Simulation summary

Within HSE06@PBE, α-quartz SiO2 (+2.4% (0001) biaxial strain) is found to have a calculated band gap Eg of 7.54 eV. Measurements on unstrained SiO2 (quartz, P3121) find a band gap of 9.0 eV (approximate).
Within GGA-PBEsol, Zn5MgO6 (R3, rhombohedral) is found to have a lattice parameter a of 5.610 angstrom, a c-axis lattice parameter of 15.61 angstrom, a ρ_calc of 5.237 g cm⁻³ and a ⟨dNN⟩ of 1.969 angstrom.
Al2TaNbO8 (Cm) (+1% uniaxial strain along [100]) was studied in GGA-PBEsol, where its cell volume per atom equals 11.9 Å³/atom.
Within GGA-PBE, rhombohedral TiBaO3 (-2% (0001) biaxial strain) is found to have a lattice parameter a of 5.633 angstrom, a c-axis lattice parameter of 7.137 angstrom, a ρ_calc of 5.922 g cm⁻³, a ⟨dNN⟩ of 2.061 angstrom, a min. Ti–1NN distance of 1.877 angstrom and a longest Ti–X distance (X = first-shell neighbor) of 1.877 angstrom. When unstrained TiBaO3 (R3m) is measured, a = 5.654, c = 6.954 Å (diffraction). When unstrained TiBaO3 (tetragonal, P4mm) is measured, the density is 6000 kg/m³.